At the r²SCAN level, FePt$_{4}$ in I4/m, tetragonal shows a shear modulus of 76.2 GPa, a Young modulus of 207 GPa, a Poisson's ratio σ of 0.36, a density of 18.7 g/cm³, an inverse volume compressibility of 247 GPa and an elastic anisotropy index Aᵁ of 0.50.
At the r²SCAN+rVV10 level, Se$_{2}$TeZn$_{3}$ in Cc, monoclinic shows a shear modulus of 28.1 GPa, a Young modulus of 73.2 GPa, a Poisson's ratio σ of 0.30, a density of 5.50 g/cm³, an inverse volume compressibility of 61.8 GPa and an elastic anisotropy index Aᵁ of 0.81.
At the r²SCAN+rVV10 level, TeZn in P6$_{4}$22, hexagonal shows a shear modulus of 31.4 GPa, a Young modulus of 79.6 GPa, a Poisson's ratio σ of 0.27, a density of 6.29 g/cm³, an inverse volume compressibility of 57.1 GPa and an elastic anisotropy index Aᵁ of 0.03. When TeZn (F-43m) is measured, the shear modulus is 23.5 GPa, the Young's modulus is 61.1 GPa, the Poisson's ratio is 0.31 and the bulk modulus is 51 GPa. When TeZn (cubic, F-43m) is measured, the density is 5.636 g/cm³ (single crystal, 298 K).
At the r²SCAN level, N$_{3}$PTi$_{4}$ in P6$_{3}$/mmc, hexagonal shows a shear modulus of 169 GPa, a Young modulus of 414 GPa, a Poisson's ratio σ of 0.22, a density of 5.11 g/cm³, an inverse volume compressibility of 247 GPa and an elastic anisotropy index Aᵁ of 0.11.
At the r²SCAN level, Ca$_{2}$MgPt$_{4}$Si$_{3}$ in P$\bar{4}$m2, tetragonal shows a shear modulus of 23.4 GPa, a Young modulus of 66.0 GPa, a Poisson's ratio σ of 0.41, a density of 8.97 g/cm³, an inverse volume compressibility of 122 GPa and an elastic anisotropy index Aᵁ of 5.9.
According to r²SCAN+U, CrO$_{24}$P$_{6}$V$_{3}$ in R3, rhombohedral has a shear modulus of 46.6 GPa, a Young modulus of 112 GPa, a Poisson's ratio σ of 0.21, a density of 3.01 g/cm³, an inverse volume compressibility of 63.2 GPa and an elastic anisotropy index Aᵁ of 0.70.
According to r²SCAN, Sn$_{2}$YZn$_{2}$ in Cmcm, orthorhombic has a shear modulus of 38.7 GPa, a Young modulus of 97.9 GPa, a Poisson's ratio σ of 0.27, a density of 7.14 g/cm³, an inverse volume compressibility of 69.4 GPa and an elastic anisotropy index Aᵁ of 0.27.
According to r²SCAN, BaIn$_{2}$Pt in Cmcm, orthorhombic has a shear modulus of 24.7 GPa, a Young modulus of 63.8 GPa, a Poisson's ratio σ of 0.29, a density of 8.62 g/cm³, an inverse volume compressibility of 46.7 GPa and an elastic anisotropy index Aᵁ of 0.92.
According to r²SCAN, Sc4BiSbSe2 in P2/m has a shear modulus of 45.8 GPa, a Young modulus of 114 GPa, a Poisson's ratio σ of 0.25, a density of 5.98 g/cm³, an inverse volume compressibility of 74.7 GPa and an elastic anisotropy index Aᵁ of 0.76.
According to r²SCAN+U, CrMnO$_{12}$V$_{4}$ in P1, triclinic has a shear modulus of 32.7 GPa, a Young modulus of 84.6 GPa, a Poisson's ratio σ of 0.29, a density of 3.45 g/cm³, an inverse volume compressibility of 68.1 GPa and an elastic anisotropy index Aᵁ of 0.54.
At the r²SCAN+rVV10 level, C$_{18}$H$_{10}$Ca$_{2}$CuO$_{14}$ in P$\bar{1}$, triclinic shows a shear modulus of 19.0 GPa, a Young modulus of 47.2 GPa, a Poisson's ratio σ of 0.24, a density of 2.17 g/cm³, an inverse volume compressibility of 25.8 GPa and an elastic anisotropy index Aᵁ of 3.2.
According to r²SCAN+rVV10, C16H20MnN8O6 in P-1 has a shear modulus of 8.3 GPa, a Young modulus of 22.1 GPa, a Poisson's ratio σ of 0.34, a density of 1.70 g/cm³, an inverse volume compressibility of 16.1 GPa and an elastic anisotropy index Aᵁ of 11.